{"formula": "Cr2O3", "sg": "#71", "case": "spin spiral with a rotation angle of 120°", "experiment": "Cr2O3 (R-3c): band gap = 3.4 eV", "xc": "HSE06", "calculated band gap [eV]": 3.6}